Simulation summary

| formula | symmetry | system | functional | remark | result | lab value |
|---|---|---|---|---|---|---|
| B2 CsBr | - | - | PBEsol | - | volume per atom 38 Å^3/atom | - |
| orthorhombic MgSe₂O₅ | Pbcn | In_Se defect, 1/8 substitution | r2SCAN | - | net spin magnetisation per cell 1 Bohr magnetons; highest spin moment of any atom 0.259 Bohr magnetons | - |
| rhombohedral CoNiGe₂Si₂ | R3m | - | RPBE | - | N(E) within ~0.4 eV of EF 0.300 states/eV per atom | - |
| trigonal TiSiC₂ | P3m1 | P_C defect (next to 1 Si and 3 Ti), (0001) biaxial strain ε∥ = -1.5% (ordered-cell indexing), 1 of 16 sublattice sites | revTPSS | doubtful: the moment doesn't fit the electron count, so bands are partly filled on this k-mesh | net spin magnetisation per cell 0.703 Bohr magnetons; highest spin moment of any atom 0.084 Bohr magnetons | - |
| InGa7Se8 | P1 | - | PBE+D3(BJ) | - | lattice parameter a 3.802 angstrom; lattice parameter b 6.586 angstrom; unit cell dimension c 16.49 angstrom | - |
| tetragonal LaFe₂Si₂ | I4/mmm | - | PBE | - | ΔEf -0.6 eV per atom | - |
| monoclinic TiSnS₂Se₂ | Pm | 2D sheet, 2 layers thick | PBE+D3(BJ) | doubtful | work function 5.9 eV | - |
| monoclinic W₂Mo₂Ge₃Si₅ | Pm | V_Ge⁰ defect (next to 2 Ge, 1 Mo, 3 Si and 4 W), 24-atom supercell | PBEsol | - | average outward relaxation of the first-neighbor shell around the defect -0.056 angstrom; largest atomic shift in the host crystal 0.199 angstrom | - |
| orthorhombic Fe₅Ni | Cmmm | - | PBEsol | - | volume per atom 11 Å^3/atom | - |
| monoclinic SnSSe | P2₁/m | 2D sheet, 2 layers thick | PBE+D3(BJ) | - | mean NN distance 2.628 angstrom; thickness d from the bottommost to the topmost atom 9.191 angstrom; mean interlayer distance 5.961 angstrom | - |
| triclinic Zn₄ZrSnSiGeN₈ | P1 | - | PW91 | - | calculated bandgap 1.8 eV | - |
| trigonal TaNbN | P31m | B_N defect (site 2 of 2), 1/9 substitution | PBEsol | - | N(E) within ~0.4 eV of EF 0.356 states/eV per atom | - |
| Ge2SbAuTe5 | P3m1 | Bi substituting for Ge (site 1 of 2), 1 in 8 | optB88-vdW | doubtful: it includes the strain energy of another functional's geometry | ΔE_sub 0.0 eV | - |
| orthorhombic Sb₂S₃ | Pnma | 2D sheet, 2 layers thick | PBE+D3(BJ) | - | ionisation energy 5.4 eV | - |
| LiNbO2 | P63/mmc | - | MACE-MPA-0+D3(BJ) (machine-learned potential) | - | volume per atom 10 Å^3/atom | volume = 9.66 Å³/atom (diffraction) |
| tetragonal In₃P₂Sb(100) surface | I-4m2 | 8.8 Å slab | PBEsol | - | electron affinity 4.1 eV | - |
| zinc-blende SiGe | F-43m | - | GW (G₀W₀@PBE) | - | calculated bandgap 1.0 eV | Si0.5Ge0.5 (alloy, amorphous): optical gap = 1.43 eV (film, hydrogenated a-Si,Ge:H, about 50 at.% Ge, magnetron sputtered, Tauc plot) |
| pyrite-type AuSb₂(001) surface | - | 6.7 Å slab | PET-OMat-S (machine-learned potential) | - | surface energy per unit area 0.4 J/m^2 | - |
| tetragonal ZrO₂(100) surface | - | 7.2 Å slab | PBE | - | ionisation energy 6.0 eV | - |
| Sb4Se3Te3 | Pm | - | MACE-MPA-0+D3(BJ) (machine-learned potential) | - | lowest optical phonon frequency at Γ (imaginary shown as negative) 50.40 cm^-1 | - |
| rhombohedral Sc₂InAlO₆ | R3 | V_O⁰ defect (site 1 of 2), 40-atom cell, chemical potentials of the pure elements | PBE | - | E_f 4.5 eV | - |
| hexagonal RhCo(11-20) surface | P-6m2 | 7.9 Å slab | PBEsol | - | mean NN distance 2.452 angstrom; film thickness (nucleus to nucleus) 6.534 angstrom; minimum atomic pair distance r_min 2.384 angstrom | - |
| CuPt-ordered InGaSb2 | R3m | (11-20) surface, 4.5 Å film | PBE | - | calculated lowest direct band-gap energy E_dir 1.286 eV | bulk Ga0.5In0.5Sb (alloy, F-43m): band gap = 0.43 eV |
| cubic MnFePt₆ | Fm-3m | - | LDA | not the ground state; doubtful: it includes the strain energy of another functional's geometry | ΔEf -0.2 eV per atom | - |